Calculated properties

Al2NP (P3m1), at 10 GPa | PBE0 | calculated smallest direct gap: 1.175 eV
hexagonal lanthanum oxysulfide, +1.2% biaxial strain in the (10-10) plane | PBE | calculated smallest direct gap: 3.139 eV
InGaZnO4 (IGZO) (#160) | HSE06 | calculated smallest direct gap: 2.971 eV; vs lab value: InGaZnO4 (R-3m): band gap = 3.27 eV (powder, optical gap)
InAlO3 (#155), -3.6% biaxial strain in the (10-10) plane | PBEsol | calculated smallest direct gap: 2.642 eV
WMoSe4 (#51), -2% biaxial strain in the (100) plane | GFN1-xTB (tight binding) | calculated smallest direct gap: 1.241 eV; vs lab value: unstrained WMoSe4 (alloy, P63/mmc): smallest direct gap = 1.56 eV (optical absorption at room temperature)
Al4AsPSb2 (#6), at 3 GPa | HSE06@PBE | calculated smallest direct gap: 1.288 eV
HfSnSi2O8 (I-4m2) | PBE0@PBE | calculated smallest direct gap: 5.523 eV
CdBr2 (cadmium bromide), 2D slab, +1.5% biaxial strain in its plane | r2SCAN | calculated smallest direct gap: 3.928 eV
HfTiO4 (hafnium titanate) (#119), -2.4% biaxial strain in the (001) plane | HSE06 | calculated smallest direct gap: 4.268 eV
CsCl-type rubidium iodide | PW91 | calculated smallest direct gap: 3.593 eV; vs lab value: RbI (rocksalt, Fm-3m): band gap = 6.1 eV
Mg2Zn3O5 (#160), -0.75% biaxial strain in the (11-20) plane | PBE+D3(BJ) | calculated smallest direct gap: 1.237 eV; vs lab value: Zn0.6Mg0.4O (alloy, wurtzite, P63mc): optical gap = 4.35 eV (film, 298 K, direct-gap plot, excitonic edge, barrier layer, optical transmittance)
In2AlGaN4 (#8), +0.5% biaxial strain in the (100) plane | HSE06@PBE | calculated smallest direct gap: 1.845 eV